With r2SCAN meta-GGA, we obtain for YAG (Y3Al5O12) a volume of 10.8 A^3/atom. As measured, it has a volume of 10.83 Å³/atom (diffraction).